HSE06 gives the (100) surface of LaZr2Ga2 (I4/mmm) (6.4 Å film) a density of states within about 0.2 eV of the Fermi level of 0.859 states/eV per atom.
PBEsol gives neutral antisite Mg on the In sublattice in In₂Mg₃Ca₃ (P6̄2m) (relative to the pure elements, supercell of 24 atoms) a defect formation energy of 0.96 eV.
LDA gives SnAuAgBaSe₄ (C2) a calculated band gap of 0.44 eV.
r²SCAN gives A-site-ordered perovskite Cu₃Cr₄LaO₁₂ (remark: doubtful) a lattice constant a of 7.305 Å. When Cu3Cr4LaO12 (Im-3) is measured, a = 7.311 Å (5 K, neutron powder diffraction).